LDA run on hexagonal delafossite CuScO2 finished: theoretical electronic band gap = 2.43 eV; vs expt.: CuScO2 (phase not stated): optical gap 3.3 eV
PBEsol run on RuInKH6 [No. 149] finished: wavenumber of the lowest-lying optical phonon at the Brillouin zone centre (negative if imaginary) = 68.61 cm^-1
PBEsol run on Al5CoNbTi [No. 123] finished: K0 = 134 GPa
PET-OMAD-S (machine-learned potential) run on Zn10PtPd [No. 12] finished: V/N = 13.8 A^3/atom
PET-OMat-S (machine-learned potential) run on Mg2GaGe [No. 160] finished: formation energy = 0.02 eV per atom
rev-vdW-DF2 run on WTa3Ti2C3 [No. 156] finished: V/N = 13.2 A^3/atom
PET-MAD-S 1.6 (machine-learned potential) run on Mo2GaInO8 [No. 164] finished: G_Hill = 23.14 GPa, E_VRH = 58.14 GPa, elastic stiffness coefficient c11 = 113.5 GPa, elastic stiffness coefficient c12 = 52.76 GPa, elastic stiffness coefficient c13 = 16.92 GPa, elastic stiffness coefficient c33 = 35.02 GPa
PBEsol run on Ga3RuMg2 [No. 166] finished: V/N = 16.3 A^3/atom
vdW-DF-C09 run on KOsF6 (potassium hexafluoroosmate(V)) [No. 166] finished: V/N = 14.6 A^3/atom; vs expt.: KOsF6 (R-3): volume 15.14 Å³/atom (diffraction)
HSE06 run on Ru5TaSi4 [No. 123], at 4 GPa (remark: without LO-TO splitting) finished: highest phonon wavenumber at q = 0 (without LO–TO splitting) = 478 cm^-1
PBEsol run on Pd2V3 [No. 139] finished: density of states within about 0.2 eV of the Fermi energy = 0.903 states/eV per atom, G_Hill = 62.09 GPa, E_VRH = 168.8 GPa, elastic stiffness coefficient c11 = 265.6 GPa, elastic stiffness coefficient c12 = 170.4 GPa, elastic stiffness coefficient c13 = 171.3 GPa
SevenNet-0+D3(BJ) (machine-learned potential) run on Ga3Al3InP4Sb3 [No. 8] finished: V/N = 24.0 A^3/atom
PBEsol run on HfTi2Sb [No. 123] finished: ρ(300 K) = 61.7 uOhm cm
PET-OMat-S (machine-learned potential) run on WC-type ZrSe finished: V/N = 20.2 A^3/atom
r²SCAN run on Mo4WRu [P4/mmm], on the lattice of Ta4WRu finished: density of states within about 0.2 eV of the Fermi energy = 0.975 states/eV per atom, Drude plasma energy ħω_p averaged over directions = 4.540 eV, Drude plasma frequency for light polarized in the basal plane = 4.856 eV, Drude plasma frequency for light polarized along c = 3.831 eV, direction-averaged ρλ = 10.50 10⁻¹⁶ Ω m², ρ0λ within the basal plane = 8.799 10⁻¹⁶ Ω m²
optB88-vdW run on gamma-CuTi-type AgTi finished: V/N = 17.2 A^3/atom; vs expt.: AgTi (P4/mmm): volume 17.17 Å³/atom (diffraction)
PBEsol run on Zn3CdBeSe5 [No. 44] (remark: without LO-TO splitting) finished: highest phonon wavenumber at q = 0 (without LO–TO splitting) = 493 cm^-1
WC run on CuAgO2 [No. 47] finished: theoretical electronic band gap = 0.00 eV
PBEsol run on RbAcTe2 [P63/mmc], on the lattice of CsAcTe2 finished: wavenumber of the lowest-lying optical phonon at the Brillouin zone centre (negative if imaginary) = 18.56 cm^-1, one-third of the trace of the high-frequency dielectric tensor = 5.658, long-wavelength index of refraction (isotropic average) = 2.379, ne − no = -0.305
HSE06 run on rocksalt cadmium monosulfide finished: theoretical Eg^dir = 2.746 eV; vs expt.: CdS (P63mc): band gap 2.4 eV (bulk)
r²SCAN run on WVNb [No. 164], +3.6% shear strain between [0001] and [1-100] finished: density of states within about 0.2 eV of the Fermi energy = 1.085 states/eV per atom, strain-induced change in total energy = 3.138 meV/atom, shearing stress = 1.977 GPa
LDA run on Al2Sc2AsS3 [No. 44] finished: formation energy = -1.27 eV per atom
HSE06 run on Sc2CuLiSe4 [No. 121] finished: wavenumber of the lowest-lying optical phonon at the Brillouin zone centre (negative if imaginary) = 60.25 cm^-1
PET-OMat-S (machine-learned potential) run on SnSiGe2 [No. 31] finished: V/N = 25.9 A^3/atom